First-principles data

formula & space group & system & functional & remark & calculated bandgap energy [eV] & measured \\
\hline
Si2N2O & Cmc21 & (010) surface, 11.1 Å film & r2SCAN+D4 & - & 3.69 & - \\
C1 Ge1 Si10 & Cm & - & RPBE & - & 0.00 & - \\
Al2Pd3 & I4/mmm & - & r2SCAN meta-GGA & - & 0.00 & - \\
calcium magnesium antimonide CaMg2Sb2 & - & (0001) slab, approximately 8 Å thick & HSE06@PBE & - & 2.26 & - \\
Bi2Sb4Se3Te6 & C2/m & sheet, 1 layer & HSE06@PBE & - & 1.15 & - \\
Ca1 Ge1 Li2 O4 & I-42m & - & DFT (PBE) & - & 4.34 & - \\
copper telluride CuTe & Fm-3m & (110) facet, thickness t = 3.8 Å & DFT (PBE) & - & 0.00 & - \\
ruthenium arsenide RuAs4 & P21/c & (010) facet, thickness t = 5.1 Å & HSE06 hybrid DFT & - & 0.00 & - \\
Na1 Sb1 Te2 & R-3m & (11-20) facet, thickness t = 6.5 Å & DFT-LDA & doubtful: the gap is so narrow that the bands may be crossed or inverted & 0.13 & bulk Na1 Sb1 Te2 (alloy, Fm-3m): band gap 0.47 eV \\
C1 N1 Nb1 Ti1 & R3m & (11-20) facet, thickness t = 9.2 Å & DFT (PBEsol) & - & 0.00 & - \\
sodium niobium oxide NaNbO3 & R3c & (11-20) facet, thickness t = 5.4 Å & PBE0@PBE & - & 5.96 & bulk NaNbO3 (Pbcm): band gap 3.78 eV (295 K, spectroscopic ellipsometry) \\
anatase-type ZrO2 & - & - & rSCAN & - & 4.50 & ZrO2 (phase not stated): band gap 5.8 eV \\